Calculated properties

Y₂Pt₂O₇ (Fd-3m) by DFT (r2SCAN) -> theoretical bandgap energy 1.82 eV
Sc3SiSe2 (C2/c) by r2SCAN+rVV10 -> theoretical bandgap energy 0.00 eV
BiSbSeBr (R-3m) by hybrid DFT (HSE06) (remark: without spin-orbit coupling) -> theoretical bandgap energy 0.56 eV
Bi2Te2O7 (C2/m) by hybrid DFT (HSE06) -> theoretical bandgap energy 3.61 eV
orthorhombic SiP2 (Pbam) by hybrid DFT (HSE06) -> theoretical bandgap energy 1.87 eV [experimental value: optical gap 1.89 eV (300 K, optical absorption)]
Zn₂SnSe₄ (I-42m) by DD-RSH-CAM with spin-orbit coupling -> theoretical bandgap energy 2.28 eV
Hf3ZrN (Cm) by r2SCAN+rVV10 -> theoretical bandgap energy 0.00 eV
Ra3Ir2O9 (R-3c) by hybrid DFT (HSE06) -> theoretical bandgap energy 2.37 eV
Ti₃Mo₂Si₃ (Amm2) by DFT (r2SCAN) -> theoretical bandgap energy 0.00 eV
CuPdS₂ (Pmna) by DFT (r2SCAN) -> theoretical bandgap energy 0.00 eV
CaYO(BO₃) (Pnma) by hybrid DFT (HSE06) -> theoretical bandgap energy 6.06 eV
ZnAlAsS (Pmn2₁) by hybrid DFT (HSE06) -> theoretical bandgap energy 2.55 eV
Hg₄BeSe₅ (I-4) by hybrid DFT (HSE06) -> theoretical bandgap energy 0.62 eV
ScMoO₄ (P-1) by DFT (r2SCAN) -> theoretical bandgap energy 0.99 eV
Gd₂Ti₂O₅S₂ (I4/mmm) by hybrid DFT (HSE06) -> theoretical bandgap energy 1.98 eV [experimental value: band gap 1.88 eV (powder, diffuse reflectance edge)]
α-CdSO₄ by hybrid DFT (HSE06) -> theoretical bandgap energy 5.15 eV
B3 BeSe by evGW0 -> theoretical bandgap energy 4.39 eV [experimental value: band gap 4.0 eV]
AgMgGaSe₃ (Cm) by hybrid DFT (HSE06) -> theoretical bandgap energy 1.30 eV
Bi6WO12 (R-3) by hybrid DFT (HSE06) -> theoretical bandgap energy 3.42 eV
ScZr₃O (Pm-3m) by DFT (r2SCAN) -> theoretical bandgap energy 0.00 eV
BiCd₂O₂(AsO₄) (Cmc2₁) by hybrid DFT (HSE06) -> theoretical bandgap energy 3.70 eV
wolframite-type InVO₄ (P2/c) by hybrid DFT (HSE06) -> theoretical bandgap energy 3.05 eV
AgIn5Te8 (P-42m) by an optimally tuned hybrid with spin-orbit coupling -> theoretical bandgap energy 1.08 eV [experimental value: band gap 1.11 eV (optical)]
AgZnGaTe₃ (Cm) by HSE06 with spin-orbit coupling -> theoretical bandgap energy 0.82 eV